DFT results

| crystal | case | theory | theoretical width of the largest electronic gap close to EF [eV] | theoretical electronic gap between occupied and empty levels [eV] | lab value |
|---|---|---|---|---|---|
| paraelectric antimony sulfide iodide | neutral S vacancy (V_{S}), 24-atom host supercell | r²SCAN+D3(BJ) | 1.728 | 1.728 | undoped SbSI (Pnma): band gap = 1.88 eV |